{"compound": "rhombohedral perovskite KNbO3", "system": "[1-100] axis strained by +1.5%, remaining dimensions unchanged", "method": "r²SCAN", "remark": "without LO-TO splitting", "highest zone-center phonon [cm⁻¹]": 593, "measured": "unstrained KNbO3 (R3m): highest zone-centre phonon 600 cm⁻¹ (A1(TO) frequency)"}